Computed values

Crystal, Symmetry, Theory, Remark, Result, measured
Dy₄B₆O₁₅, "C2/c, monoclinic", HSE06, 4f levels left out, calculated Eg^dir 7.34 eV, -
SrCuTeO₅, "C2/c, monoclinic", HSE06, -, calculated Eg^dir 3.25 eV; calculated Eg (with SOC) 3.16 eV, -
ThP₂N₄, "C2, monoclinic", HSE06, -, calculated Eg^dir 3.21 eV; calculated Eg (with SOC) 3.01 eV; calculated minimum vertical band gap in the presence of SOC 3.19 eV, -
Rb₂PdBr₃Cl, "Amm2, orthorhombic", HSE06, -, calculated Eg^dir 2.70 eV; calculated Eg (with SOC) 2.62 eV, -
vacancy-ordered double perovskite cesium hexabromoplatinate, "Fm3̄m, cubic", HSE06, -, calculated Eg^dir 2.28 eV; calculated Eg (with SOC) 2.20 eV; calculated minimum vertical band gap in the presence of SOC 2.31 eV, optical gap = 1.88 eV (powder)
YbCoGaO₄, "R3m, rhombohedral", HSE06, -, calculated Eg^dir 3.06 eV, -
Mn2P3O10, P21/m, HSE06, -, calculated Eg^dir 0.55 eV, -
SrSiN₂, "C2/c, monoclinic", HSE06, -, calculated Eg^dir 3.62 eV; calculated Eg (with SOC) 3.62 eV, "SrSiN2 (P21/c): band gap = 4.2 eV (powder, diffuse reflectance)"
Rb₂NaTiCl₆, "Immm, orthorhombic", HSE06, -, calculated Eg^dir 2.56 eV, -
InCr₂F₆, "C2, monoclinic", HSE06, -, calculated Eg^dir 3.19 eV, -
Y2MnSnO6, R3, r2SCAN+U, -, calculated Eg^dir 2.49 eV; calculated Eg (with SOC) 2.49 eV, -
RbNpSnTe₃, "P2₁/m, monoclinic", HSE06, -, calculated Eg^dir 1.17 eV, -
Na₂Zn₃GeP₄, "Cm, monoclinic", HSE06, -, calculated Eg^dir 0.20 eV; calculated Eg (with SOC) 0.20 eV; calculated minimum vertical band gap in the presence of SOC 0.20 eV, -
Ba2MnScS5, Cmc21, HSE06, -, calculated Eg^dir 1.07 eV, -
Cs₅BiH₂, "Cmcm, orthorhombic", r2SCAN+rVV10, -, calculated Eg^dir 1.04 eV; calculated Eg (with SOC) 0.75 eV, -
Tl3PbIn3Br8, R-3m, r2SCAN+rVV10, -, calculated Eg^dir 1.79 eV; calculated Eg (with SOC) 1.66 eV, -